When HfZrTi4N6 in P3m1 is calculated with DFT (PBEsol), the volume is 10.1 Å³ per atom.

We ran SevenNet-l3i5 (machine-learned potential) on PdPtSi2 in P2_1/m, monoclinic (+0.75% [010]/[001] shear strain) and found that its energy relative to the unstrained cell is 0.092 meV/atom and its shear stress is 0.255 GPa.

When CaBr2 in Pnnm, orthorhombic (constrained to the CaCl2 lattice) is calculated with DFT (PBEsol), the bulk modulus is 47 GPa.

We ran MACE-MPA-0 (machine-learned potential) on Al2Ga3N2As3 in R3m, rhombohedral and found that its energy of formation is -0.26 eV per atom.

We ran SevenNet-l3i5 (machine-learned potential) on BaSrHf2O6 in Fm-3m and found that its bulk modulus is 161 GPa.

When ZrCl4 in P2/c is calculated with DFT (r2SCAN) (remark: doubtful), the mean electron mass is 3.22 electron masses.

When hcp Fe in P6_3/mmc, hexagonal (+3% uniaxial deformation along [11-20]) is calculated with PET-OMAD-S (machine-learned potential), the volume is 10.0 Å³ per atom. In the lab, unstrained Fe (Im-3m) shows a volume of 11.77 Å³/atom (300 K, diffraction).

We ran SevenNet-0 (machine-learned potential) on FeV3 in Fm-3m, cubic (constrained to the V3Mo lattice) (remark: without LO-TO splitting) and found that its top optical phonon is 171 cm⁻¹.

We ran DFT (PBEsol) on MoZrN2 in P-3m1, trigonal (constrained to the NbMoN2 lattice) and found that its density of states within about 0.2 eV of the Fermi level is 0.281 states/eV per atom.

When TbCo4B in P6/mmm is calculated with DFT (PBE), the volume is 12.4 Å³ per atom.

We ran DFT (PBEsol) on TiZrO4 in P-4m2, tetragonal (at p = 4 GPa) (remark: doubtful) and found that its hole mass (harmonic mean over directions) is 1.171 m_e.

We ran DFT (PBEsol) on Pb2HfTiO6 in P4mm and found that its density is 9.279 g/cm³, its mean distance to the nearest neighbour is 2.070 Å, its lattice constant a is 3.998 Å, its lattice constant c is 8.251 Å and its mean distance from the Hf site to its 5 nearest neighbours is 2.021 Å.

When Sr2AsF in P4/mmm is calculated with SevenNet-l3i5 (machine-learned potential), the elastic constant C44 is 13.05 GPa, the Poisson's ratio (Hill average) is 0.279, the longitudinal speed of sound in a polycrystal is 4.066 km/s, the transverse speed of sound in a polycrystal is 2.250 km/s and the elastic Debye temperature is 250.3 K.

We ran DFT (PBEsol) on Zr2SiPb in Pmn2_1, orthorhombic and found that its lattice constant a is 3.953 Å, its lattice constant b is 7.403 Å, its lattice constant c is 5.663 Å, its density is 8.371 g/cm³, its mean distance to the nearest neighbour is 2.744 Å and its shortest distance from Si to its first shell of neighbours is 2.702 Å.

When GeBiSb3S7 in P3m1, trigonal is calculated with r2SCAN+rVV10, the volume is 23.9 Å³ per atom.

When ZnSiN2 in R3m, rhombohedral is calculated with DFT (r2SCAN), the hole mass (harmonic mean over directions) is 0.648 m_e.